We ran PBE+D3(BJ) on 2H-WSe2 ((0001) biaxial strain, ε = +3%) and found that its lattice parameter a is 3.379 angstrom, its c is 12.65 angstrom, its D_calc is 9.075 g/cm3, its mean NN distance is 2.555 angstrom, its minimum first-shell coordination distance d_min of Se is 2.555 angstrom and its maximum first-shell Se–neighbour separation r_max is 2.555 angstrom. As measured, unstrained WSe2 (2H hexagonal, P63/mmc) has a = 3.282, c = 12.96 Å (quoted from earlier work). As measured, unstrained WSe2 (hexagonal, P63/mmc) has a density of 9 g/cm³. When L12 NbCo3 [Pm-3m] ((001) biaxial strain, ε = -1%) is calculated with SCAN, the electronic density of states near the Fermi level (within about 0.2 eV) is 0.704 states/eV per atom and the mean carrier speed at the Fermi energy is 3.024 10⁵ m/s. When InGaAlSb3 [P3m1] is calculated with DFT-LDA (remark: doubtful), the Hill-averaged shear modulus G_H is 25.52 GPa, the E_VRH is 65.79 GPa, the stiffness matrix element C11 is 86.91 GPa, the stiffness matrix element C12 is 40.18 GPa, the stiffness matrix element C13 is 27.74 GPa and the stiffness matrix element C33 is 103.2 GPa. When GaBAsSb [P3m1] is calculated with DFT-LDA, the V/N is 19.1 A^3/atom.